First-principles data

CaF2-type nickel disilicide, +0.75% biaxial strain in the (001) plane; PBEsol; volume per atom: 13.1 Å^3/atom; vs observed: unstrained NiSi2 (Fm-3m): volume = 13.17 Å³/atom (diffraction)
iron(III) antimonate [I4_1md]; GAM; volume per atom: 11.4 Å^3/atom